DFT results

zinc-blende MnSe (space group F-43m) / r2SCAN+rVV10 / density 4.53 g/cm³ / cohesive energy 3.99 eV/atom [measured: MnSe (Fm-3m): density 5.55 g/cm³ (288 K), cohesive energy 680 kJ/mol (heats of formation)]
triclinic Rb4CuO4 (space group No. 2) / r²SCAN / volume 20.9 Å³ per atom
Bi2MgTiO6 (space group Cm) / vdW-DF3-opt2 / volume 13.8 Å³ per atom
orthorhombic Co3NiB4 (space group No. 25) / r²SCAN / bulk modulus 308 GPa
orthorhombic calcium silicofluoride (space group No. 36) / HSE06 / computed band gap 10.20 eV
hexagonal iron diboride (space group No. 191) / r²SCAN / energy of formation -0.02 eV per atom
rhombohedral RbDySe2 (space group No. 166) / r²SCAN (remark: 4f moments left out) / net moment 0.00 μB per atom
cubic Ba3UAs4 (space group No. 217) / GGA-PBE / largest atomic moment 1.35 μB / magnetisation 0.00 T / size of the spin polarisation at Fermi level 0.0 % / lead of parallel spins over the best other order -12 meV per magnetic atom
orthorhombic Hf2PdSi (space group No. 38) / GGA-PBE / volume 18.4 Å³ per atom
hexagonal ZrMn6Sn4P2 (space group No. 191) / r²SCAN / volume 18.0 Å³ per atom
L12 TiPt3 / GGA-PBE / density 17.09 g/cm³ / energy above competing phases -78 meV/atom / cohesive energy 6.33 eV/atom / states at Fermi level 0.28 per eV per atom
tetragonal BaPt2Cd4 (space group No. 136) / r²SCAN / density 10.22 g/cm³ / energy above competing phases -45 meV/atom / cohesive energy 3.07 eV/atom / states at Fermi level 0.33 per eV per atom
LiNdO2 (space group Cmcm) / r²SCAN (remark: 4f moments left out) / net moment 0.00 μB per atom
tetragonal Mn2NiAuSn2 (space group No. 115) / r²SCAN / volume 19.2 Å³ per atom
monoclinic antimony pentachloride (space group No. 12) / PBE+D3 / volume 28.3 Å³ per atom [measured: SbCl5 (P63/mmc): volume 31.50 Å³/atom (diffraction)]
monoclinic FeRuF8 (space group No. 12) / r²SCAN / energy of formation -2.20 eV per atom